{"formula": "YAgSn", "sg": "P-62m, #189", "case": "(11-21) face", "xc": "r2SCAN meta-GGA", "E_surf [J/m2]": 1.1}
{"formula": "Zr5Al3", "sg": "I4/mcm", "case": "(211) surface", "xc": "r2SCAN meta-GGA", "E_surf [J/m2]": 1.9}
{"formula": "Cd2ZnTe2Se", "sg": "Imm2", "case": "elements: metals", "xc": "r2SCAN meta-GGA", "formation energy E_f of the most favorable swap defect between two different elements [eV]": -0.07}
{"formula": "Mn4Fe2Ga3", "sg": "P-3m1", "xc": "r2SCAN meta-GGA", "G [GPa]": 45, "elastic modulus [GPa]": 118}
{"formula": "Hf36NiSi17C18", "sg": "P-6m2", "xc": "r2SCAN meta-GGA", "ΔH_f [eV atom⁻¹]": -0.8}
{"formula": "Nd2MgNi2", "sg": "P4/mbm, #127", "case": "(201) face, slab: large", "xc": "r2SCAN meta-GGA", "adsorption energy of COOH calculated with the r²SCAN functional [eV]": -2.73, "adsorption energy of HCOO calculated with the r²SCAN functional [eV]": -3.71, "ΔE_ad(COOH) − ΔE_ad(HCOO) from DFT with r²SCAN [eV]": 0.982}
{"formula": "Al5Sb3Te3", "sg": "Cm", "case": "(010) surface, slab: large", "xc": "the study of adsorption in HSE06 (starting from r²SCAN+rVV10's structures)", "adsorption energy E_ads of H at the HSE06 level [eV]": 0.49}
{"formula": "CaIn2", "sg": "P63/mmc, #194", "case": "(20-23) face", "xc": "r²SCAN+rVV10", "vacuum work function [eV]": 3.8}
{"formula": "layered Li2MnO3", "xc": "r2SCAN meta-GGA", "mean atomic volume [Å^3/atom]": 8, "measured": "volume = 8.24 Å³/atom (diffraction)"}
{"formula": "Zr15GaSi16", "sg": "C2", "xc": "r2SCAN meta-GGA", "mean atomic volume [Å^3/atom]": 18}
{"formula": "TiPtSi", "sg": "Pnma, #62", "case": "(100) face", "xc": "r2SCAN meta-GGA", "vacuum work function [eV]": 3.1}
{"formula": "Zr8Ge7MoO32", "sg": "I-4, #82", "xc": "DFT (PBEsol)", "mean atomic volume [Å^3/atom]": 10}
{"formula": "LiZn7Ni8O16", "sg": "R-3m", "xc": "r²SCAN+U", "remark": "the magnetic order is undecided", "net magnetic moment μ [μB per atom]": 0.5}
{"formula": "La31V", "sg": "P4/mmm", "xc": "r2SCAN meta-GGA", "crystal density [g cm⁻³]": 6.10, "E_coh per atom [eV atom⁻¹]": 3.93, "electronic density of states at the Fermi level N(E_F) [per eV per atom]": 1.19}
{"formula": "BaC4O4", "sg": "I4/mcm, #140", "xc": "evGW0", "computed E_gap [eV]": 5.9}
{"formula": "M'-YTaO4", "sg": "P2/c, #13", "case": "Ti dopant on a Ta site", "xc": "r²SCAN, against HSE06's band edges", "donor energy level below the bottom of the conduction band [eV]": 4.50, "acceptor charge transition level referenced to the VBM [eV]": 1.18, "deepest defect transition level, from the nearer of the VBM and CBM [eV]": 1.18, "photon energy ħω_max at the maximum of the defect emission band [eV]": 3.52, "classical capture barrier [eV]": 2.81}
{"formula": "sanmartinite (ZnWO4)", "xc": "r2SCAN meta-GGA", "G [GPa]": 55, "elastic modulus [GPa]": 149}
{"formula": "InSiTe3", "sg": "P-31m", "case": "scheme: MBD-FI, parts: layers", "xc": "HSE06+MBD-FI (on r²SCAN+rVV10's structures)", "exfoliation energy at the HSE06+MBD-FI level [meV Å⁻²]": 14.3}
{"formula": "Sr7Mg16HgO24", "sg": "Fmm2", "xc": "PBE0", "computed E_gap [eV]": 3.9}
{"formula": "Hf2Zr3N4", "sg": "C2/m, #12", "case": "(101) face", "xc": "r2SCAN meta-GGA", "vacuum work function [eV]": 2.9}
{"formula": "NiAl15W8O48", "sg": "C2, #5", "xc": "HSE06 hybrid DFT", "remark": "the magnetic order is undecided", "net magnetic moment μ [μB per atom]": 0.0}
{"formula": "Tl2CO3", "sg": "C2/m, #12", "xc": "r²SCAN+rVV10", "crystal density [g cm⁻³]": 7.58, "ΔE vs. competing phases [meV per atom]": -172, "E_coh per atom [eV atom⁻¹]": 4.71, "measured": "density = 7.11 g/cm³ (monoclinic, 298 K)"}
{"formula": "YBi23Ge2O40", "sg": "P1, #1", "xc": "r²SCANh", "ΔH_f [eV atom⁻¹]": -1.4}
{"formula": "Lu2CoGa4Ge2", "sg": "I4/mmm, #139", "case": "(101) face, non-spin-polarized", "xc": "r2SCAN meta-GGA", "vacuum work function [eV]": 4.2}
{"formula": "FeB-type MnB", "xc": "r2SCAN meta-GGA", "bulk modulus B [GPa]": 271}
{"formula": "Y3ScO6", "sg": "Ia-3", "case": "neutral Sc vacancy, Sc-rich", "xc": "r2SCAN meta-GGA", "E_form [eV]": 14.1}
{"formula": "K7NaPb4Cl16", "sg": "Cm", "xc": "r²SCAN+rVV10", "crystal density [g cm⁻³]": 3.35, "ΔE vs. competing phases [meV per atom]": 23, "E_coh per atom [eV atom⁻¹]": 3.38}
{"formula": "NaNdFeWO6", "sg": "P21, #4", "xc": "r²SCAN+U", "remark": "4f moments left out", "net magnetic moment μ [μB per atom]": 0.0}
{"formula": "Mg2Cu", "sg": "Fddd", "xc": "r2SCAN meta-GGA", "G [GPa]": 34, "elastic modulus [GPa]": 85}
{"formula": "alpha-BaCu2Se2", "xc": "HSE06 hybrid DFT", "computed minimum vertical gap between the valence and conduction bands [eV]": 1.69, "measured": "band gap = 1.63 eV (diffuse reflectance)"}
{"formula": "Mn2Pd4InSb", "sg": "R-3m, #166", "xc": "r2SCAN meta-GGA", "bulk modulus B [GPa]": 135}
{"formula": "ordered Cd0.2Zn0.8O", "sg": "Cmc21, #36", "xc": "r2SCAN meta-GGA", "bulk modulus B [GPa]": 140}